Simulation summary

| compound | symmetry | system | method | remark | result | experiment |
|---|---|---|---|---|---|---|
| CaSi2 | R-3m | Ca vacancy | RPBE + defect scattering theory | not checked against measurements | Δρ0,avg/c in the dilute limit 34.2 μΩ cm per at.% | - |
| wurtzite AlN with Gd on 33.3% of the cation sites | - | (0001) film at -2% biaxial strain, one quasi-random Al32Gd16N48 cell | PBEsol | the same calculation in r2SCAN+rVV10 missed its lab check | electronic dielectric constant in the basal plane 5.98; high-frequency relative permittivity ε∞ along c 6.02 | - |
| TiPt8 | I4/mmm | - | PBEsol | - | a-axis lattice constant 8.3024 Å; length of lattice vector c 3.8902 Å | a = 8.312, c = 3.897 Å (diffraction) |
| R-type WSe2 homobilayer switching from AbA BcB to AbA CaC stacking by interlayer sliding | - | at +2% biaxial strain, sites lettered from the bottom, anions in capitals | LDA | the same calculation in r2SCAN+rVV10 missed its lab check | domain wall (DW) width (shear type, Frenkel-Kontorova estimate) 3.53 nm | - |
| a-InGaZnO4 model prepared by cooling at 270 K/ps | - | Zn atom (bonded to 4 O; 2.70 Å from the defect) at interstitial H (charge -1; as a hydroxyl; nearest metals Ga at 2.2 Å, Ga at 2.3 Å, Ga at 2.6 Å, Zn at 2.7 Å and Ga at 2.8 Å) | LAK on r2SCAN geometries | such values missed their lab check; a learned potential made the glass; metals trap two of the electrons, and in HSE06 such forms are almost never as stable as charge +1; includes a lasting rearrangement of the glass | ⁶⁷Zn NQCC (C_Q) -30.1 MHz | - |
| the reaction Ni(PF3)4(g) + 3/2 AlH(CH3)2(g) → NiAl(s) + 1/2 Al(CH3)3(g) + 4 PF3(g) + 3/2 CH4(g) | - | - | rev-vdW-DF2 | this method missed its lab check, putting depositions too far uphill | electronic energy of reaction -1.09 eV; Gibbs free energy change at 200 °C for gaseous reactants and products each at 1 bar -3.42 eV; Gibbs free energy change at 300 °C for gaseous reactants and products each at 1 bar -3.89 eV; Gibbs free energy change at 400 °C for gaseous reactants and products each at 1 bar -4.34 eV | - |
| SiCl2CH3_ads on tungsten (110) | - | - | r2SCAN+rVV10//rev-vdW-DF2 | the same calculation in rev-vdW-DF2 missed its lab check | formation energy with CH4(g), SiH4(g), HCl(g) and H2(g) as reference species -3.72 eV | - |
| amorphous oxide with a metal composition of In:Ga:Zn = 1:4:1 | - | Ga atom (bonded to 4 O at 1.80 to 1.93 Å), defect-free, quenched sample 2 | HSE06 on r2SCAN geometries | such values missed their lab check; a learned potential made the glass | quadrupole interaction constant C_Q of the ⁷¹Ga nucleus 15.2 MHz | - |
| reaction between H3PO4 and Si(OH)3(SiH3) in aqueous solution giving Si(OH)3(OP(O)(OH)2) and SiH4 | - | undissociated molecules at 1 mol/L in pure water, no explicit solvent | DLPNO-CCSD(T)/CBS//B3LYP-D4 plus ωB97M-V/SMD solvation | checked against only a few measurements | Gibbs free energy of reaction at 25 °C -120.0 kJ mol⁻¹ | - |
| gas-phase reaction W(NtBu)2Me2 → W(NtBu)2Me + Me | - | - | ωB97M-V//PBE0-D3(BJ) | - | bond dissociation energy at 298 K (as an enthalpy) 329.4 kJ mol⁻¹; ΔG_rxn at 298 K and 1 bar 279 kJ mol⁻¹; ΔG_rxn at 500 K and 1 bar 244 kJ mol⁻¹; ΔG_rxn at 700 K and 1 bar 211 kJ mol⁻¹ | - |
| dissociation step c-CH(O)CHCHCHCH(ad) → c-C5H5(ad) + O(ad) on iridium (111) | - | - | harmonic transition-state theory on rev-vdW-DF2 | this method missed its lab check on barriers | log10 kf(200 °C) in s⁻¹ 2.5; log10 kf(300 °C) in s⁻¹ 4.4; log10 kf(400 °C) in s⁻¹ 5.7; log10(k_rev/s⁻¹) at 300 °C, per site at unit coverages 0.0 | - |
| amorphous Al2O3 with 7.2 OH/nm² | - | reaction O-H* + MoCl5 → O-MoCl4* + HCl at a full inhibitor layer of 1-octanethiol (bound by OctSH + OH* → C8H17S* + H2O; 4.5 per nm²), less one molecule per cell,, 1.11 nm² cell, gas at 10 Pa | transition-state theory on optB88-vdW//r2SCAN+rVV10 | not checked against measurements; no saddle was found; one patch of a glass that a learned potential made; the products lie above the transition state; the slab has a lower form; with estimated vibrations | log10 of the site-normalized net reaction rate in s⁻¹ at 250 °C, with competing channels neglected -7.8; log10 of the site-normalized net reaction rate in s⁻¹ at 400 °C, with competing channels neglected -5.7; log10 of the site-normalized net reaction rate in s⁻¹ at 550 °C, with competing channels neglected -4.4 | - |
| the aqueous equilibrium [Cd(H2O)7]²⁺ + NO3⁻ ⇌ [Cd(NO3)(H2O)5]⁺ + 2 H2O | - | ligand, in any protonation state: nitrate | ωB97M-V/SMD//B3LYP-D4 with 12 explicit outer waters | this method missed its lab check; the method's mean absolute error on like measurements is 1.8 log units | log10 of the stability constant at 25 °C 1.4; standard molar Gibbs energy of reaction at 25 °C -7.9 kJ mol⁻¹ | - |
| gaseous TiCpBr⁻ | - | quartet, anion of: bromo(cyclopentadienyl)titanium | ωB97X-D3(BJ) | a ground state's spin is unsure | Hirshfeld partial charge on titanium -0.04 e; Hirshfeld charge on the Cp ligand -0.52 e; Hirshfeld partial charge on bromine -0.44 e; integrated spin density on the Ti atom (Hirshfeld partitioning) 2.47; cyclopentadienyl ligand spin population from Hirshfeld analysis 0.48; integrated spin density on the Br atom (Hirshfeld partitioning) 0.05 | - |
| reaction Al(iPr-amd)(CH3)* → Al(iPr-amd)* + CH3* on Al-terminated θ-CuAl2(001) | - | iPr-amd: N,N'-diisopropylacetamidinate | RPBE//rev-vdW-DF2 | the top lies below the separated reactants or products | transition-state energy relative to the adsorbed reactant -0.05 eV | - |
| Si(111), with one OH on each top Si atom | - | reaction O-H* + SiMe3(NMe2) → O-SiMe3* + HNMe2 (first ligand exchange), 1.15 nm² cell | rev-vdW-DF2//r2SCAN+rVV10 | not checked against measurements | binding energy before reaction (negative if bound) -0.72 eV; E(separated products) − E(separated reactants) -0.80 eV; energy change from separated reactants to products still adsorbed on the surface -1.17 eV; E_des (product) 0.37 eV | - |